First-principles data

- BeZnSeTe in R3m: DFT-PBEsol energy of formation -0.44 eV/atom
- WMo3N4 in P-6m2: DFT-r2SCAN computed band gap 0.00 eV
- diamond cubic Si: revPBE volume 20.8 Å³/atom; vs measured: volume = 20.02 Å³/atom (300 K, diffraction)
- Zn5Se3Te2 in Imm2, ε_[001] = +2%, uniaxial: DFT-PBEsol volume 24.5 Å³/atom
- Li2LuCl5 in I4/m: DFT-r2SCAN mean electron mass 1.09 m_e
- polar orthorhombic ZrO2, (001)-plane biaxial strain: +1%: DFT-r2SCAN volume 11.6 Å³/atom; vs measured: unstrained ZrO2 (Pca21): volume = 11.28 Å³/atom (diffraction)
- KSrHfBiO6 in F-43m, (001)-plane biaxial strain: +1.5%: PET-OMAD-S (machine-learned potential) volume 14.4 Å³/atom
- BaSr2Nb3O9 in P4/mmm, (110)-plane biaxial strain: +1.6%: DFT-PBEsol (remark: doubtful) energy relative to the unstrained cell 6.040 meV/atom
- MoSb in P-6m2: DFT-PBE lowest optical phonon at the zone centre (negative if imaginary) 227.9 cm⁻¹
- Ge5C7 in P3m1, at a pressure of 1 GPa: r2SCAN+rVV10 volume 11.3 Å³/atom
- FeTaN2 in P-6m2: DFT-PBE volume 10.3 Å³/atom
- TiTa4Ru5 in P4/mmm: DFT-r2SCAN computed band gap 0.00 eV
- Y2FeO4 in I4/mmm, at a pressure of 4 GPa: DFT-PBEsol lattice constant a 3.774 Å, lattice constant c 11.63 Å, density 5.968 g/cm³, mean distance to the nearest neighbour 2.064 Å, mean distance from the Fe site to its 4 nearest neighbours 1.887 Å
- InAl2As3 in Cm, on the lattice of InAl2P3: DFT-PBEsol hole mass (harmonic mean over directions) 0.277 m_e
- NiCuAl2 in P4/mmm, ε_[001] = +1%, uniaxial: DFT-r2SCAN (remark: without LO-TO splitting) top optical phonon 354 cm-1
- KLiSO in P3m1: revPBE mean electron mass 0.89 m_e
- MgZnSe2 in P3m1, ε_[0001] = +1.5%, uniaxial: DFT-PBE energy relative to the unstrained cell 0.990 meV/atom, uniaxial stress, positive in tension 1.012 GPa
- hcp Mg, ε_[11-20] = +1.5%, uniaxial: DFT-PBEsol (remark: without LO-TO splitting) top optical phonon 256 cm-1; vs measured: unstrained Mg (hcp, P63/mmc): highest zone-centre phonon = 7.23 THz (290 K, Γ3+ mode, from force-constant fit to measured phonon data)
- NiAs-type NbS in P63/mmc, +3% biaxial strain in the (0001) plane: DFT (LDA) volume 15.3 Å³/atom; vs measured: unstrained NbS (P63/mmc): volume = 15.42 Å³/atom (diffraction)
- ReSTe in R3m, at a pressure of 3 GPa: PBE+D3(BJ) lattice constant a 3.198 Å, lattice constant c 19.13 Å, density 10.17 g/cm³, mean distance to the nearest neighbour 2.487 Å, shortest distance from S to its first shell of neighbours 2.344 Å, longest distance from S to its first shell of neighbours 2.344 Å
- Zn4SSeTe2 in Amm2: DFT-r2SCAN (remark: doubtful: it includes the strain energy of another functional's geometry) energy of formation -0.69 eV/atom
- YPbPI2 in P-6m2, at a pressure of 4 GPa: PET-OMAD-S+D3(BJ) (machine-learned potential) (remark: without LO-TO splitting) top optical phonon 420 cm-1
- zinc-blende ZnTe, (001)-plane biaxial strain: +1%: DFT-PBE (remark: without LO-TO splitting) top optical phonon 165 cm-1; vs measured: unstrained ZnTe (F-43m): highest zone-centre phonon = 176.8 cm⁻¹ (inelastic neutron scattering at room temperature)
- AgBiO2 in P4mm: PBE+D3(BJ) (remark: doubtful: the gap is so narrow that the bands may be crossed or inverted) computed smallest direct gap 0.528 eV
- PtCu2Al3 in Fmm2: DFT-PBEsol density of states within about 0.2 eV of the Fermi level 0.348 states/eV per atom
- Y2O3 in R-3c: DFT-PBE (remark: doubtful) hole mass (harmonic mean over directions) 2.014 m_e
- AuZn3 in Pm-3m: DFT-r2SCAN density of states within about 0.2 eV of the Fermi level 0.236 states/eV per atom, shear modulus (Hill average) 24.24 GPa, Young's modulus (Hill average) 67.96 GPa, elastic constant C11 146.8 GPa, elastic constant C12 99.87 GPa, elastic constant C44 24.76 GPa
- MnP-type WP in Pnma: DFT-r2SCAN density of states within about 0.2 eV of the Fermi level 0.357 states/eV per atom
- LaTaO4 in I-4m2, ε_[110] = +0.5%, uniaxial: optB88-vdW computed smallest direct gap 2.886 eV
- WMoO6 in Amm2: DFT-PBE longest distance from O to its first shell of neighbours 1.907 Å
- AgCu3Al in R3m: DFT-PBE lattice constant a 2.750 Å, lattice constant c 32.02 Å, density 7.735 g/cm³, mean distance to the nearest neighbour 2.611 Å
- CuAl2 in P-3m1: DFT-PBE density of states within about 0.2 eV of the Fermi level 0.270 states/eV per atom, mean Fermi velocity 9.402 10⁵ m/s